{"compound": "Cs2MgSnS4", "space_group": "I-42m", "method": "PET-MAD-S 1.6 (machine-learned potential)", "elastic stiffness c44 [GPa]": 10.87, "polycrystalline Poisson's ratio ν (Hill average)": 0.256, "longitudinal wave velocity of the polycrystalline aggregate [km/s]": 3.437, "polycrystalline shear wave velocity [km/s]": 1.969, "Debye characteristic temperature from elastic data [K]": 209.4}
{"compound": "ordered CsSbTe0.5Se1.5", "space_group": "P1", "method": "WC", "remark": "doubtful", "hole effective mass (harmonic mean over directions) [m_0]": 2.355}
{"compound": "C2H18CdN2O12S2", "space_group": "P-1", "system": "at 0.5 GPa", "method": "DFT (LDA)", "hole effective mass (harmonic mean over directions) [m_0]": 3.839}
{"compound": "Rh3MoTi4", "space_group": "P4/mmm", "method": "DFT (r2SCAN)", "average volume per atom [Å³/atom]": 15.0}
{"compound": "Ti4IrZn3", "space_group": "Pmmm", "method": "DFT (PBEsol)", "remark": "without LO-TO splitting", "highest phonon wavenumber at q = 0 (without LO–TO splitting) [1/cm]": 312}
{"compound": "GaMn2Ta", "space_group": "Fm-3m", "method": "DFT (r2SCAN)", "elastic stiffness c12 [GPa]": 94.53, "elastic stiffness c44 [GPa]": 98.37, "largest atomic spin magnetic moment [μ_B]": 3.168, "polycrystalline Poisson's ratio ν (Hill average)": 0.274, "longitudinal wave velocity of the polycrystalline aggregate [km/s]": 4.349, "polycrystalline shear wave velocity [km/s]": 2.425}
{"compound": "InSeCl7", "space_group": "P1", "system": "at 2 GPa", "method": "HSE06+D3", "unit-cell edge length a [angstrom]": 6.260, "unit-cell parameter b [angstrom]": 8.093, "c [angstrom]": 9.640, "calculated density [g/cm^3]": 3.110, "average nearest-neighbor distance ⟨d_NN⟩ [angstrom]": 2.256, "shortest bond length from In to its first coordination sphere [angstrom]": 2.307}
{"compound": "Mg3BN3", "space_group": "P4/mmm", "system": "+1.5% biaxial strain in the (100) plane, other dimensions held", "method": "DFT (PBEsol)", "min. optical phonon freq. at Γ (imag. as negative) [1/cm]": 144.4}
{"compound": "GaRh2YSi", "space_group": "P4/nmm", "method": "MACE-MPA-0 (machine-learned potential)", "average volume per atom [Å³/atom]": 17.3}
{"compound": "C2H4N2S2", "space_group": "P21/c", "method": "CAM-B3LYP", "calculated electronic band gap [eV]": 6.09}
{"compound": "Cu3Co2Ti3", "space_group": "P-62m", "method": "EAM (force field)", "average volume per atom [Å³/atom]": 14.4}
{"compound": "GaBr2", "space_group": "C2/m", "system": "at 1.5 GPa", "method": "SOGGA11", "hole effective mass (harmonic mean over directions) [m_0]": 0.979, "median energy of optical transitions [eV]": 7.041}
{"compound": "UNI", "space_group": "P4/nmm", "method": "MS-B86bl", "remark": "doubtful", "electronic density of states near the Fermi level (within about 0.2 eV) [states/eV per atom]": 1.035, "electron spin polarization in an energy window around E_F [%]": 100}
{"compound": "Ba4Ta2O9", "space_group": "P63/m", "method": "DFT (PBEsol)", "average volume per atom [Å³/atom]": 17.4, "measured": "volume = 17.83 Å³/atom (diffraction)"}
{"compound": "BiSbO2Se", "space_group": "Cmmm", "system": "-2.25% biaxial strain in the (001) plane, other dimensions held", "method": "DFT (r2SCAN)", "average nearest-neighbor distance ⟨d_NN⟩ [angstrom]": 2.412, "shortest bond length from Bi to its first coordination sphere [angstrom]": 2.340, "d_max from Bi to its first coordination shell [angstrom]": 2.340}
{"compound": "NiWO4", "space_group": "P2/c", "system": "at 4 GPa", "method": "DFT (r2SCAN)", "average volume per atom [Å³/atom]": 10.4, "measured": "NiWO4 (P2/c) at ambient pressure: volume = 10.65 Å³/atom (diffraction)"}
{"compound": "GaCoMoC", "space_group": "P63mc", "method": "PET-OMat-S (machine-learned potential)", "Debye characteristic temperature from elastic data [K]": 467.1}
{"compound": "V2SrO4", "space_group": "Cmcm", "system": "on the lattice of CaV2O4", "method": "optPBE-vdW", "calculated electronic band gap [eV]": 0.00}
{"compound": "NbNaO3", "space_group": "P4mm", "method": "WC", "average volume per atom [Å³/atom]": 12.3, "measured": "NbNaO3 (Pbcm): volume = 11.88 Å³/atom (diffraction)"}
{"compound": "SnGeSi3", "space_group": "C2/m", "method": "SOGGA11", "ΔH_f [eV/atom]": 0.06}
{"compound": "Ta3Sc", "space_group": "Fm-3m", "method": "hybrid DFT (HSE06)", "calculated electronic band gap [eV]": 0.00}
{"compound": "CS2", "space_group": "P42/mnm", "system": "at 6 GPa", "method": "rVV10", "CBM effective mass [m_0]": 0.66}
{"compound": "MoW5Nb", "space_group": "Fmm2", "system": "+1.5% biaxial strain in the (001) plane", "method": "hybrid DFT (HSE06)", "average volume per atom [Å³/atom]": 16.3}
{"compound": "ordered In0.8Al0.2P0.8As0.2", "space_group": "I-4m2", "method": "B1WC", "calculated E_g (direct) [eV]": 1.489}
{"compound": "Fe2NbBa3S9", "space_group": "P-3m1", "system": "at 2 GPa", "method": "DFT (PBEsol)", "calculated electronic band gap [eV]": 0.00}
{"compound": "PtTaHf2Si4", "space_group": "Pmm2", "method": "DFT (r2SCAN)", "average volume per atom [Å³/atom]": 16.2}
{"compound": "Al3Ga2Sc3P8", "space_group": "Cmm2", "system": "+1.6% biaxial strain in the (001) plane, other dimensions held", "method": "PET-MAD-S 1.6 (machine-learned potential)", "strain-induced change in total energy [meV atom⁻¹]": 5.634, "avg. in-plane stress (+ = tension) [GPa]": 2.428}
{"compound": "PdHf", "space_group": "P4/nmm", "system": "+3% biaxial strain in the (110) plane, other dimensions held", "method": "DFT (PBEsol)", "electronic density of states near the Fermi level (within about 0.2 eV) [states/eV per atom]": 0.938, "mean carrier speed at the Fermi energy [10⁵ m/s]": 2.392, "strain-induced change in total energy [meV atom⁻¹]": 31.48, "avg. in-plane stress (+ = tension) [GPa]": 9.206}
{"compound": "Ga4Ca3Si2", "space_group": "C2/m", "method": "DFT (PBEsol)", "remark": "doubtful", "unit-cell parameter b [angstrom]": 4.168}
{"compound": "AlHg2LiSe4", "space_group": "I-4", "method": "DFT (PBEsol)", "calculated E_g (direct) [eV]": 0.974}
{"compound": "AgBaPTe4", "space_group": "I-4", "method": "DFT (PBEsol)", "remark": "doubtful: it relaxed to a cell whose proportions differ from the given one's by over 8%", "calculated E_g (direct) [eV]": 0.694}
{"compound": "CrW3ZrN5", "space_group": "R3m", "method": "DFT (r2SCAN)", "average volume per atom [Å³/atom]": 10.3}